Co3In2S2 (R-3m): calculated and measured properties

### Lattice constant c
| source | value | notes |
|---|---|---|
| measured | 13.666 Å | diffraction |
| measured | 13.68 Å | single crystal, single-crystal XRD |
| measured | 13.665 Å | 295 K, powder neutron diffraction |
| measured | 13.652 Å | 298 K, neutron powder diffraction |
| GGA-PBEsol | 13.38 Å | calculated |

### Band gap
| source | value | notes |
|---|---|---|
| measured | 0 eV | a metal, no gap |
| DFT-LDA | 0.00 eV | calculated |
| r²SCAN | 0.00 eV | calculated |
| GGA-PBEsol | 0.00 eV | calculated |
| RPBE | 0.00 eV | calculated |
| BLYP | 0.00 eV | calculated |
| rSCAN | 0.00 eV | calculated |
| GGA-PBE | 0.00 eV | calculated |

### Lattice constant a
| source | value | notes |
|---|---|---|
| measured | 5.318 Å | 295 K, powder neutron diffraction |
| measured | 5.317 Å | diffraction |
| measured | 5.32 Å | single crystal, single-crystal XRD |
| GGA-PBEsol | 5.237 Å | calculated |

### Volume
| source | value | notes |
|---|---|---|
| measured | 15.93 Å³/atom | diffraction |
| SevenNet-0 (machine-learned potential) | 15.98 Å³/atom | calculated |
| r²SCAN | 15.88 Å³/atom | calculated |
| GGA-PBE | 15.98 Å³/atom | calculated |
| GGA-PBEsol | 15.14 Å³/atom | calculated |
| BLYP | 17.34 Å³/atom | calculated |
| PET-OMat-S (machine-learned potential) | 15.88 Å³/atom | calculated |